First-principles data

compound; space group; case; method; remark; result; observed
ZnCd3Te4; R3m; -; GGA-PBEsol; -; lowest optical phonon at the zone centre (negative if imaginary) 24.39 cm⁻¹; -
ordered AlP0.5Sb0.5; R3m; -; GGA-PBEsol; without LO-TO splitting; highest zone-center phonon frequency 427 cm-1; -
Al5Cu3; P-6m2; cell parameters taken from Ag3Al5; WC; -; density of states within about 0.2 eV of the Fermi level 0.348 states/eV per atom; -
Cd3CoNi2; P4/mmm; -; HSE06 hybrid DFT; -; theoretical band gap 0.00 eV; -
F6SbTl; R-3; -; HSE06 hybrid DFT; doubtful; mean electron effective mass 0.74 m_e; -
RbSrCO3F; P-6m2; -; GGA-PBEsol; -; volume 16.4 Å³/atom; volume = 16.65 Å³/atom (293 K, diffraction)
Sc2AlF9; P-3m1; -; r²SCAN+D3(BJ)-ATM; doubtful; mean electron effective mass 3.49 m_e; -
Ga4Te3Se; P3m1; at 6 GPa; rVV10; -; volume 26.2 Å³/atom; -
CaF2-type nickel disilicide; -; -; vdW-DF2; without LO-TO splitting; highest zone-center phonon frequency 262 cm-1; -
As2O3 (arsenious oxide); Fdd2; -; DSH; -; theoretical band gap 6.25 eV; As2O3 (monoclinic, P21/c): band gap = 4.0 eV
CoO6Sr3; C2/m; -; HSE06 hybrid DFT; -; volume 13.9 Å³/atom; -
AsLaZr; P4/nmm; -; GGA-PBEsol; -; volume 23.9 Å³/atom; -
Cd5STe3Se; P1; -; GGA-PBEsol; -; "hole mass (harmonic mean over directions) 0.160 m_e; highest zone-centre vibration of the computed cell 258.6 cm⁻¹; energy of mixing from Cd5STe4 and Cd5SSe4 in the I-4 structure 3.996 meV/atom"; -
ZnPdAu6; I4/mmm; -; PET-MAD-S 1.6 (machine-learned potential); -; bulk modulus 120 GPa; -
LaS4Sc3; Pm-3m; ε_biax = -1.5% in the (001) plane; SCAN+rVV10; -; volume 19.4 Å³/atom; -
Al4In3Sb7; R3m; -; HSE06 hybrid DFT; -; lowest optical phonon at the zone centre (negative if imaginary) 25.22 cm⁻¹; -